First-principles data

| crystal | symmetry | case | functional | result | observed |
|---|---|---|---|---|---|
| Fe3Al | Fm-3m | - | HSE | mean atomic volume 12.8 Å^3/atom | - |
| 27R-SiC | R3m | -1% uniaxial strain along [0001] | PET-OMat-S (machine-learned potential) | mean atomic volume 10.4 Å^3/atom | unstrained SiC (27-layer polytype, R3m): volume = 10.34 Å³/atom (diffraction) |
| MgScZnSn | F-43m | - | GGA-PBEsol | mean atomic volume 19.9 Å^3/atom | - |
| Ti5VC6 | P-3m1 | - | GGA-PBEsol | formation enthalpy -0.87 eV atom⁻¹ | - |
| Al2ZrO5 | Cmcm | - | DD-PBE0 | computed band gap Eg 7.63 eV | - |
| CsCl3 | R-3m | on the lattice of CsBr3 | DFT-LDA | computed lowest direct bandgap 2.386 eV | - |
| C54 RuAl2 | - | - | HISS | computed band gap Eg 0.75 eV | band gap = 0.3 eV (polycrystal, 95% dense, Arrhenius fit of resistivity above 500 K) |
| Li2ThSnSe4 | P2/m | - | TASK | computed band gap Eg 1.73 eV | - |